Compound; Space group; Functional; Remark; Result; experimental value
NiAl; P3m1; rSCAN; -; volume 12.5 Å³/atom; NiAl (Pm-3m): volume 11.96 Å³/atom (diffraction)
cubic La2CuGe (lanthanum copper germanide); Fm-3m; DFT (r2SCAN); -; "mean density of states in a window of roughly ±0.2 eV centred on EF 0.888 states/eV per atom; average vF 2.713 10⁵ m/s; Drude plasma energy ħω_p averaged over directions 3.199 eV; ⟨ρλ⟩ (orientational average) 19.24 10⁻¹⁶ Ω m²"; -
cubic Ag7P (silver phosphide); Fm-3m; DFT (PBEsol); -; formation energy per atom 0.10 eV per atom; -
tetragonal Fe-Be compound FeBe3; P4/mmm; hybrid DFT (HSE06); "not the ground state; doubtful: it relaxed to a cell whose proportions differ from the given one's by over 8%"; calculated band gap 0.00 eV; -